Simulation summary

As measured, bulk SnS2 (CdI2 type (C6), P-3m1) has a smallest direct gap of 2.88 eV (direct transition, optical absorption).
Task: estimate the PBE0@PBE result for a sheet of 2H-tin(IV) sulfide (2-layer).
Answer: calculated direct band gap 3.246 eV

Task: estimate the PET-OMat-S (machine-learned potential) result for GaInSc2N4 [No. 25].
Answer: atomic volume 11.5 Å3/atom

Q: What does PBEsol give for neutral Se on the S site (Se_S) (site 1 of 2) in In2Cu2S3Se [No. 5] (supercell size: 32 atoms, reference: pure elements)?
A: The E_f is 0.28 eV.

When TaS2 (P63/mmc) is measured, the work function is 5.6 eV.
Task: estimate the AM05 result for a sheet of 2H-tantalum(IV) sulfide [No. 194] (2-layer).
Answer: work function 5.91 eV

Task: estimate the MACE-MPA-0 (machine-learned potential) result for N substituting for O (site 2 of 3) in RhIr3O8 [Cmmm] (1 in 16).
Answer: substitutional energy 2.76 eV

Measurements on Mo0.5W0.5S2 (alloy, P63/mmc) find a smallest direct gap of 1.86 eV (300 K, A exciton transition energy, exciton binding not added).
Task: estimate the PBE+D3(BJ) result for WMoS4 [Pmmn].
Answer: calculated direct band gap 1.440 eV

Task: estimate the revPBE result for Al2SnO4 [No. 40] (remark: doubtful: it includes the strain energy of another functional's geometry).
Answer: formation energy per atom -2.36 eV per atom

Task: estimate the PBE+U result for FeMnS2O8 [No. 12] (remark: doubtful: it includes the strain energy of another functional's geometry).
Answer: enthalpy of mixing ΔH_mix from the Cmcm end members MnSO4 and FeSO4 -8.484 meV per atom

Q: What does HSEsol give for a sheet of Sb2Se3 (antimony(III) selenide)?
A: The calculated band gap is 1.44 eV.

In experiments on TiHfO4 (Pbcn), the density is 7.21 g/cm³.
Q: What does PBE give for TiHfO4 [Pmn21]?
A: The density is 4.230 g/cm3, the average nearest-neighbor distance ⟨d_NN⟩ is 1.898 Å, the unit-cell parameter a is 3.919 Å, the unit-cell edge length b is 6.249 Å, the c-axis length is 9.309 Å and the mean separation ⟨d⟩ between hafnium and its 5 closest neighbors is 2.017 Å.

Task: estimate the r2SCAN result for MgZnSn2O6 [R3].
Answer: atomic volume 11.3 Å3/atom

Task: estimate the optB88-vdW result for the (001) CrB-type calcium monosilicide surface (t_film = 9.7 Å) (remark: doubtful).
Answer: DOS within ~0.2 eV of E_F 0.262 states/eV per atom

Q: What does PBEsol give for Co6Ir3Pd [No. 6]?
A: The atomic volume is 12.2 Å3/atom.

Q: What does r2SCAN give for Sn4Cu [No. 68] (remark: doubtful: it includes the strain energy of another functional's geometry)?
A: The formation energy per atom is 0.13 eV per atom.

Task: estimate the PBE0 result for a sheet of tolbachite (CuCl2) [C2/m] (4 layers).
Answer: CBM depth below vacuum 5.22 eV

When AlP (F-43m) is measured, the Debye temperature is 687 K (300 K).
Q: What does CHGNet 0.3.0 (machine-learned potential) give for cubic aluminium phosphide?
A: The longitudinal sound speed in the polycrystalline material is 6.715 km s⁻¹, the speed of sound (shear waves, polycrystal) is 1.795 km s⁻¹ and the θ_D from elastic constants is 221.2 K.

Q: What does PBE+D4 give for a sheet of In2TeSe [No. 160] (2-layer)?
A: The calculated direct band gap is 0.865 eV.

Task: estimate the LDA result for the (001) rock-salt niobium(IV) carbide surface (t_film = 9.0 Å).
Answer: DOS within ~0.2 eV of E_F 0.415 states/eV per atom

Task: estimate the MACE-MPA-0 (machine-learned potential) result for a neutral Ge-site vacancy (V_Ge) (next to 4 Ge) in Si3Ge5 [No. 111] (in-plane strain: -1% biaxial, plane: (001), cell size: 32 atoms, μ_Si at the Si-rich limit).
Answer: E_f 2.07 eV

In experiments on CuBr (F-43m), the formation enthalpy is -105 kJ/mol (cubic).
Q: What does PBE+D3 give for γ-cuprous bromide (remark: doubtful: it includes the strain energy of another functional's geometry)?
A: The formation energy per atom is -0.32 eV per atom.

Q: What does PBE give for a (001) slab of InTe (indium monotelluride) [No. 225] (t_film = 15.7 Å)?
A: The surface energy is 0.19 J/m^2.

Q: What does PBE+D3(BJ) give for the (100) AlAu surface [No. 11] (t_film = 19.1 Å) (remark: doubtful: it includes the strain energy of another functional's geometry)?
A: The surface energy is 1.69 J/m^2.

Q: What does r2SCAN give for Pb substituting for Sn (Pb_Sn) (next to 6 Au) in Sn2CuAu [No. 187] (1/16 substitution) (remark: doubtful)?
A: The DOS within ~0.4 eV of E_F is 0.300 states/eV per atom.

As measured, LuAlO3 (Pnma) has a refractive index of 1.94 (single crystal, at 365 nm, Ce-activated).
Q: What does PBE give for LuAlO3 (LuAP) [No. 161]?
A: The ε_∞ (isotropic average) is 4.111, the static refractive index n(0) averaged over directions is 2.027 and the n_e − n_o is -0.038.

Q: What does PBE give for a neutral Zr-site vacancy (V_Zr) (site 1 of 2) in Zr3NbO8 [No. 25] (supercell size: 24 atoms, reference: pure elements)?
A: The E_f is 7.66 eV.

Q: What does PBEsol give for the (110) surface of Ru2FePb [Fm-3m] (11.0 Å film)?
A: The average nearest-neighbor distance ⟨d_NN⟩ is 2.590 Å, the slab thickness d between the centres of the outermost atoms is 9.638 Å and the smallest interatomic separation is 2.510 Å.

Q: What does r2SCAN+D3(BJ) give for Zn substituting for In (Zn_In) (site 2 of 2) in InB2N3 [No. 156] (1/8 substitution)?
A: The substitutional energy is -1.93 eV.

Task: estimate the PBE result for the (11-20) surface of GaAlAsSb [P3m1] (8.4 Å film) (remark: doubtful: it includes the strain energy of another functional's geometry).
Answer: surface energy 0.41 J/m^2

Experiment gives SnO2 (P42/mnm) an ionisation energy of 8.6 eV.
Task: estimate the PBE result for a (0001) slab of SnO2 (stannic oxide) [No. 152] (t_film = 10.4 Å).
Answer: ionisation energy 7.48 eV

Task: estimate the MACE-MPA-0 (machine-learned potential) result for neutral Si on the Ge site (Si_Ge) (site 2 of 4) in SnSi4CGe4 [No. 8] (supercell size: 30 atoms, reference: pure elements).
Answer: E_f -0.06 eV

Task: estimate the PBE result for HfTa3Si4 [Pmm2].
Answer: atomic volume 16.5 Å3/atom

Q: What does PBEsol give for the (110) MoW2 surface [No. 67] (t_film = 5.1 Å) (remark: doubtful: it includes the strain energy of another functional's geometry)?
A: The surface energy is 3.65 J/m^2.